First-principles data

ZrWSe4 (No. 10) by rev-vdW-DF2 => average volume per atom 22.1 Å3/atom
MoReTe4 (P-6m2), at 2 GPa by rev-vdW-DF2 => lattice parameter a 3.548 Å, lattice parameter c 13.44 Å, mass per unit volume 8.978 g/cc, average nearest-neighbor distance ⟨dNN⟩ 2.717 Å, min. Mo–1NN distance 2.734 Å, maximum distance from Mo to its first-shell neighbors 2.734 Å
TaVS8 (No. 89) by MS2 => D(E) averaged from about 0.2 eV below to about 0.2 eV above EF 0.307 states/eV per atom
ZrCo3B2 (P6/mmm), +2% uniaxial strain along [11-20] by r²SCAN => average volume per atom 10.2 Å3/atom; vs experiment: unstrained ZrCo3B2 (P6/mmm): volume 10.39 Å³/atom (diffraction)